With r2SCAN meta-GGA, we obtain for N substituting for O (N_O) in F4K2O2Ru (C2/m) (1 out of 8) (remark: doubtful: differences from other cells or methods may come from unequal k-meshes, smearings or other settings) a maximum spin magnetic moment on a single atom of 0.413 Bohr magnetons.
Calculations on W substituting for Nb in BiNbO4 (C2/c) (1 in 4) with r2SCAN meta-GGA (remark: doubtful: differences from other cells or methods may come from unequal k-meshes, smearings or other settings) yield a maximum spin magnetic moment on a single atom of 0.450 Bohr magnetons.
With r2SCAN meta-GGA, we obtain for a (101) film of Co2Fe2Pd (thickness t ≈ 11 Å (ordered-cell indices), Pt substitution at the outermost Co sites) a maximum spin magnetic moment on a single atom of 3.155 Bohr magnetons.
With vdW-DF2, we obtain for Cl6Cs2Mn (Fm-3m) a maximum spin magnetic moment on a single atom of 2.780 Bohr magnetons.
With r²SCAN+rVV10, we obtain for CuSiO3 (copper metasilicate) (Pmma) (remark: not the ground state) a maximum spin magnetic moment on a single atom of 0.696 Bohr magnetons.
Calculations on the (100) face of BiBrMnS2 (C2/m) (d_slab = 12.5 Å) with DFT (PBEsol) (remark: not the ground state) yield a maximum spin magnetic moment on a single atom of 4.269 Bohr magnetons.
With HISS, we obtain for LiO6Pb2Ru (P2_1/c) a maximum spin magnetic moment on a single atom of 1.672 Bohr magnetons.
Calculations on AsCeNi (P-6m2) with DFT (PBEsol) yield a maximum spin magnetic moment on a single atom of 0.489 Bohr magnetons, a DOS near E_F (about ±0.4 eV) of 2.684 states/eV per atom and a spin polarization P close to the Fermi level of 41.59 %.
Calculations on AlFeLa2O6 (C2/m) with mBJ yield a maximum spin magnetic moment on a single atom of 4.123 Bohr magnetons.
Calculations on NiCo2O4 (nickel cobaltite) (I4_1/amd) with HSE06 hybrid DFT yield a maximum spin magnetic moment on a single atom of 1.712 Bohr magnetons.
With DFT (PBEsol), we obtain for NpO2 (neptunium dioxide) (Fm-3m) a maximum spin magnetic moment on a single atom of 2.648 Bohr magnetons.
With r2SCAN meta-GGA, we obtain for the (010) face of Cs4IrO4 (C2/m) (d_slab = 13.3 Å) a maximum spin magnetic moment on a single atom of 1.662 Bohr magnetons.
With HSE06 hybrid DFT, we obtain for the (10-10) surface of Rb2LiTiCl6 (P-3m1) (18.1 Å film) a maximum spin magnetic moment on a single atom of 0.863 Bohr magnetons.
With HSE06 hybrid DFT, we obtain for AsNdOZn (P4/nmm) a maximum spin magnetic moment on a single atom of 2.875 Bohr magnetons.
With HSE06 hybrid DFT, we obtain for the (11-20) surface of Li2UN2 (P-3m1) (8.6 Å film) a maximum spin magnetic moment on a single atom of 1.705 Bohr magnetons.
Calculations on F6GaNiTl (P312) with AM05 yield a maximum spin magnetic moment on a single atom of 1.637 Bohr magnetons.
With PBEsol+U, we obtain for GdVO4 (I41/amd) a maximum spin magnetic moment on a single atom of 6.847 Bohr magnetons.
Calculations on the (001) surface of TlMnCl3 (Pnma) (21.7 Å film) with HSE06 hybrid DFT yield a maximum spin magnetic moment on a single atom of 4.593 Bohr magnetons.
Calculations on O6RuScSr2 (R-3) with r²SCAN-L (remark: not the ground state) yield a maximum spin magnetic moment on a single atom of 1.952 Bohr magnetons. Experimentally, O6RuScSr2 (P21/c) has an ordered moment of 1.97 μB (for Ru, 3 K, neutron powder diffraction).
With HISS, we obtain for Ca2CoNiO2 (I-42m) a maximum spin magnetic moment on a single atom of 1.250 Bohr magnetons.
Calculations on Re substituting for Zn (Re_Zn) in ilmenite-type zinc metastannate (R-3) (1 out of 8) with BEEF-vdW (remark: doubtful: differences from other cells or methods may come from unequal k-meshes, smearings or other settings) yield a maximum spin magnetic moment on a single atom of 2.308 Bohr magnetons.
With r2SCAN meta-GGA, we obtain for MgV2Cl6 (C2/m) (remark: not the ground state) a maximum spin magnetic moment on a single atom of 2.621 Bohr magnetons.
Calculations on weberite-type Ag2AlCoF7 with r²SCAN+rVV10 yield a maximum spin magnetic moment on a single atom of 2.704 Bohr magnetons.
With r2SCAN meta-GGA, we obtain for Mo substituting for La (Mo_La) in T′-phase lanthanum cuprate (1 out of 10) (remark: doubtful: the result may have an error that comes from the set-up or the analysis) a maximum spin magnetic moment on a single atom of 0.461 Bohr magnetons.
With r2SCAN meta-GGA, we obtain for Sr2UCuAgS5 (Cm) a maximum spin magnetic moment on a single atom of 2.083 Bohr magnetons.
Calculations on MgVI4 (R-3m) with DFT-LDA yield a maximum spin magnetic moment on a single atom of 2.835 Bohr magnetons.
Calculations on Cl substituting for O (Cl_O) (3-fold site) in Sr2Ta2O7 (strontium pyrotantalate) (C2/m) (1 out of 21) with r²SCAN+rVV10 (remark: doubtful: differences from other cells or methods may come from unequal k-meshes, smearings or other settings) yield a maximum spin magnetic moment on a single atom of 0.232 Bohr magnetons.
With r²SCAN+D3(BJ), we obtain for a sheet of BaRh2F12 (P-1) (1 layer) a maximum spin magnetic moment on a single atom of 1.064 Bohr magnetons.
Calculations on Mn substituting for Ni (Mn_Ni) in Cu3Au-type InNi3 (4.17% Mn-doped) with HISS yield a maximum spin magnetic moment on a single atom of 4.198 Bohr magnetons.
With r2SCAN meta-GGA, we obtain for Ir substituting for Ag (Ir_Ag) in Ag2CO3 (silver carbonate) (P2_1/m) (12.5% Ir-doped) (remark: doubtful) a maximum spin magnetic moment on a single atom of 1.059 Bohr magnetons.
Calculations on SbVO4 (P21/c) with HSE06 hybrid DFT (remark: not the ground state) yield a maximum spin magnetic moment on a single atom of 1.633 Bohr magnetons.
With HSE06 hybrid DFT, we obtain for CrN4Ti2Zr (P4/mmm) a maximum spin magnetic moment on a single atom of 2.651 Bohr magnetons.